First-principles data

Within PET-OMAD-S (machine-learned potential), VNb2CN2 [P3m1] is found to have a bulk modulus of 290 GPa.

Within GGA-PBE, HgS<sub>4</sub>SiZn [I-4] is found to have a bulk modulus of 38 GPa.

Within MACE-MPA-0 (machine-learned potential), Si2CO6 [C2] is found to have a bulk modulus of 90 GPa.

Within GGA-PBEsol, cadmium selenide [P6<sub>3</sub>/mmc] (on the lattice of CdS) is found to have a bulk modulus of 122 GPa. When unstrained CdSe (P63mc) is measured, the bulk modulus is 55 GPa.

Within PET-OMat-S (machine-learned potential), Ca<sub>2</sub>CuMnO<sub>6</sub> [P4/mmm] is found to have a bulk modulus of 135 GPa.

Within PET-OMat-S (machine-learned potential), HfNiSi<sub>4</sub> [R-3m] is found to have a bulk modulus of 132 GPa.

GaBAs2 [P-4m2] (on the lattice of GaBP2) was studied in GGA-PBEsol, where its bulk modulus equals 171 GPa.

PtSe<sub>4</sub>Zr [P2/m] was studied in rVV10, where its bulk modulus equals 38 GPa.

Eu<sub>2</sub>MgO<sub>3</sub> [Immm] was studied in MACE-MPA-0 (machine-learned potential), where its bulk modulus equals 100 GPa.

Cd2MgN2 [I4/mmm] was studied in MACE-MPA-0 (machine-learned potential), where its bulk modulus equals 96 GPa.

ReO3-type molybdic oxide [Pm-3m] was studied in PET-MAD-S 1.6 (machine-learned potential), where its bulk modulus equals 211 GPa.

CuFeNi<sub>6</sub> [Cmmm] was studied in SevenNet-0 (machine-learned potential), where its bulk modulus equals 180 GPa.

Within DFT-LDA, α-quartz silicon dioxide is found to have a bulk modulus of 50 GPa. Experimentally, it has a bulk modulus of 37.7 GPa (α-quartz).

Within PET-OMat-S (machine-learned potential), ILaNaP [P4/mmm] is found to have a bulk modulus of 39 GPa.

Within MACE-MPA-0 (machine-learned potential), cubic perovskite lead titanium oxide (started as Pm-3m) is found to have a bulk modulus of 176 GPa. In the lab, PbTiO3 (tetragonal perovskite, P4mm) shows a bulk modulus of 85.7 GPa (X-ray diffraction).

Li2GaPTe [P4/mmm] was studied in GGA-PBEsol, where its bulk modulus equals 42 GPa.

L21 Co<sub>2</sub>GeMn was studied in GGA-PBEsol, where its bulk modulus equals 229 GPa.

Within GGA-PBEsol, rhombohedral germanium monoselenide is found to have a bulk modulus of 51 GPa. In experiments on GeSe (Pnma), the bulk modulus is 37.9 GPa.

Within SevenNet-0 (machine-learned potential), Br<sub>2</sub>IK<sub>3</sub> [P-6m2] is found to have a bulk modulus of 9 GPa.

Within GGA-PBEsol, chalcopyrite MgSiAs2 [I-42d] is found to have a bulk modulus of 63 GPa.

ReSSe [R3m] was studied in PBE+D3(BJ), where its bulk modulus equals 55 GPa.

Within SevenNet-0 (machine-learned potential), cubic perovskite rubidium magnesium fluoride [Pm-3m] is found to have a bulk modulus of 63 GPa.

Within DFT-LDA, cinnabar-type mercuric selenide [P3<sub>2</sub>21] is found to have a bulk modulus of 44 GPa. Measurements on HgSe (F-43m) find a bulk modulus of 50 GPa.

Within PBEsol+D3(BJ), rutile tellurium dioxide is found to have a bulk modulus of 166 GPa. When TeO2 (tetragonal, P41212) is measured, the bulk modulus is 44.4 GPa.